B3 magnesium telluride, under biaxial strain of -1% in the (111) plane
functional: DD-r2SCANH
calculated smallest direct gap: 3.950 eV
measured: unstrained MgTe (F-43m): band gap = 3.6 eV

Zn3Al2S5Se (R3), -1.5% biaxial strain in the (0001) plane, other dimensions held
functional: RS-DDH
calculated smallest direct gap: 3.932 eV

K2NaBi (F-43m)
functional: mTASK
calculated smallest direct gap: 2.819 eV

TiSiO4 (I41/a)
functional: WC
calculated smallest direct gap: 2.585 eV

Li2ZnSnS4 (I-42m)
functional: LDA
calculated smallest direct gap: 1.714 eV
measured: Li2ZnSnS4 (Pc): band gap = 2.87 eV (powder, diffuse reflectance)

ZnSiN2 (zinc silicon nitride) (P3m1), +1.5% uniaxial deformation along [11-20], cell otherwise fixed
functional: DD-PBE0
calculated smallest direct gap: 1.977 eV

Na3Sr3P2Sb (P-62m)
functional: HSE06
calculated smallest direct gap: 1.542 eV

MgAg2GeSSe3 (Cm)
functional: M06-2X
calculated smallest direct gap: 3.910 eV

Cd4Zn2Se2Te3S (P1), +2% (100) biaxial strain, out-of-plane dimension fixed
functional: DD-r2SCANH
calculated smallest direct gap: 1.713 eV

In2O3 (indium oxide) (C2/m), at the lattice parameters of Y2O3
functional: HSE06
calculated smallest direct gap: 1.548 eV
measured: unstrained In2O3 (cubic, Ia-3): band gap = 2.8 eV

Cd3Hg2S5 (R3m), -2% uniaxial strain along [0001]
functional: HSE06
calculated smallest direct gap: 1.141 eV
energy relative to the unstrained cell: 2.262 meV/atom
uniaxial stress, positive in tension: -1.390 GPa

Ca2CuO2I (R-3m)
functional: M06
calculated smallest direct gap: 4.409 eV

CoAsS (Pmn21), +3.6% shear strain between [010] and [001]
functional: HSE06
calculated smallest direct gap: 1.745 eV

CsSr2O6I (R-3)
functional: r2SCAN+D4
calculated smallest direct gap: 3.567 eV

Li3Sb (lithium antimonide) (Fm-3m), +3% (001) biaxial strain, out-of-plane dimension fixed
functional: PBE0
calculated smallest direct gap: 3.234 eV
measured: Li3Sb (Fm-3m): smallest direct gap = 3.1 eV (film, optical)

HgZn4Te5 (R3m), +3% uniaxial deformation along [1-100], cell otherwise fixed
functional: r2SCAN+D4
calculated smallest direct gap: 0.768 eV